First-principles data

Experimentally, bulk AgInSe2 (chalcopyrite, I-42d) has a band gap of 1.24 eV. With DFT-PBEsol, we obtain for the (110) surface of chalcopyrite AgInSe2 (I-42d) (6.6 Å film) a theoretical band gap of 1.50 eV.
With DFT-PBE, we obtain for Al<sub>5</sub>As<sub>2</sub>P<sub>3</sub> (11-20) (R3m, #160) (d<sub>slab</sub> = 5.9 Å) an electron affinity of 5.11 eV.
With DFT-PBEsol, we obtain for MnO<sub>6</sub>Sr<sub>2</sub>Ti (P4/mmm, #123) (remark: not the ground state; doubtful) a density of states within about 0.4 eV of the Fermi level of 0.113 states/eV per atom and a spin polarisation near the Fermi level of 81.94 %.
In the lab, K (Im-3m) shows a work function of 2.3 eV. With DFT-r2SCAN, we obtain for bcc K (001) (d<sub>slab</sub> = 5.2 Å) a work function of 2.23 eV.
With DFT (LDA), we obtain for a neutral Fe vacancy in VFeSb (F-43m) (24-atom cell) a net spin moment of the cell of 1.994 μB and a largest spin moment on one atom of 0.631 μB.
Experiment gives bulk As2S3 (phase not stated) a smallest direct gap of 2.8 eV (single crystal, absorption). Calculations on a 2D slab of As<sub>2</sub>S<sub>3</sub> (P2<sub>1</sub>/c, #14) (2-layer) with PBE+D3(BJ) yield a theoretical smallest direct gap of 1.927 eV.
Calculations on Ba<sub>2</sub>N (R-3m, #166) with PW91 (remark: doubtful: it includes the strain energy of another functional's geometry) yield a formation energy of -0.50 eV per atom.
Experimentally, FeNi (P4/mmm) has a volume of 11.49 Å³/atom (diffraction). With PET-OMat-S (machine-learned potential), we obtain for FeNi (C2, #5) a volume of 11.2 Å³ per atom.
With rev-vdW-DF2, we obtain for a thin (100)-oriented layer of InSb (with a thickness of about 12 Å) a work function of 4.60 eV.
Calculations on K10Au2AsP3 (P3m1) with DFT-PBEsol yield a formation energy of -0.39 eV per atom.
Calculations on Sb substituting for Si (site 8 of 9) in GeSi3 (P3m1) (1 in 27) with DFT-PBE (remark: doubtful: it includes the strain energy of another functional's geometry) yield a substitution energy of 1.01 eV.
With PBE+D3(BJ), we obtain for a neutral C vacancy defect in wurtzite CSi (36-atom host supercell) a largest spin moment on one atom of 0.512 μB.
Calculations on Ti-site Mg in FeB-type SiTi (12.5% Mg-doped) with DFT (LDA) yield a lattice constant a of 6.524 Å, a lattice constant b of 3.591 Å, a lattice constant c of 4.962 Å, a mean distance from the doped site to its 7 nearest neighbours of 2.652 Å and a change in volume per atom of 2.252 %.
Calculations on BiBr<sub>3</sub> (C2/m, #12) with r²SCAN+D3(BJ) yield a mean spacing of the layers of 6.434 Å.
With DFT-PBE, we obtain for a neutral Al antisite on the P site (site 2 of 3) in Al<sub>4</sub>AsP<sub>3</sub> (R3m, #160) (32-atom host supercell) a mean outward shift of the defect site's first shell of neighbours of 0.153 Å and a largest shift of a host atom of 0.197 Å.
Calculations on AuC<sub>2</sub>CoSe<sub>2</sub> (010) (Pc, #7) (d<sub>slab</sub> = 11.3 Å) with r²SCAN+rVV10 yield a work function of 5.12 eV.
Calculations on the (110) surface of Li2ZnGe (F-43m) (10.8 Å film) with DFT-PBEsol yield a work function of 3.35 eV.
Calculations on Au<sub>4</sub>P<sub>4</sub>PbSi (Amm2, #38) with DFT-PBE (remark: doubtful: it includes the strain energy of another functional's geometry) yield an energy of mixing from Au2PbP2 and Au2SiP2 in the Cmcm structure of -13.10 meV/atom.
With DFT-PBE, we obtain for CdHgTe<sub>2</sub> (P4/mmm, #123) a theoretical band gap of 0.00 eV.
With DFT-PBEsol, we obtain for Co on a lattice site in Mn (Fm-3m, #225) (1 of 27 replaced) (remark: doubtful) a density of states within about 0.4 eV of the Fermi level of 1.445 states/eV per atom.
Calculations on PbPdSr<sub>4</sub> (100) (Pmn2<sub>1</sub>, #31) (d<sub>slab</sub> = 5.3 Å) with DFT-r2SCAN (remark: doubtful: it includes the strain energy of another functional's geometry) yield a surface energy of 0.35 J/m².
With DFT-PBE, we obtain for a thin (010)-oriented layer of AuCuSn<sub>2</sub> (approximately 11 Å in thickness, {0001}-oriented in the parent hexagonal frame, indium in place of the outermost tin) a work function of 4.06 eV.
Calculations on Hf<sub>2</sub>OS<sub>3</sub> (001) (P2<sub>1</sub>, #4) (d<sub>slab</sub> = 13.1 Å) with DFT-PBE yield an ionization energy of 5.37 eV.
Calculations on the (110) surface of zinc-blende SiGe (F-43m) (15.9 Å film, hydrogen-capped) with DFT (LDA) yield an electron affinity of 3.75 eV.